Computed values

We ran DFT (PBE) on SnTiMn₂O₆ in #146 and found that its volume is 11.5 Å³/atom.
We ran MACE-MPA-0 (machine-learned potential) on PbGa2O4 in Ama2 and found that its volume is 15.9 Å³/atom. When PbGa2O4 (Ama2) is measured, the volume is 15.07 Å³/atom (diffraction).
We ran MACE-MPA-0 (machine-learned potential) on Ta₃NbO₈ in #123 and found that its volume is 10.6 Å³/atom.
When wurtzite cadmium telluride in #186 is calculated with Stillinger-Weber (force field), the volume is 34.0 Å³/atom. Measurements on CdTe (F-43m) find a volume of 34.01 Å³/atom (diffraction).
We ran MACE-MPA-0 (machine-learned potential) on SnSi₃C₂Ge₂ in #25 ((001) biaxial strain, ε = +1%) (remark: doubtful: it relaxed to a cell whose proportions differ from the given one's by over 8%) and found that its volume is 16.7 Å³/atom.
We ran rev-vdW-DF2 on Fe2ZrSi2 in I4/mmm and found that its volume is 13.7 Å³/atom.
When hexagonal zinc telluride in #186 is calculated with PET-MAD-S 1.6 (machine-learned potential), the volume is 28.5 Å³/atom. When it is measured, the volume is 27.59 Å³/atom (diffraction).
When TiZrHf₂O₈ in #111 is calculated with CHGNet 0.3.0 (machine-learned potential), the volume is 11.0 Å³/atom.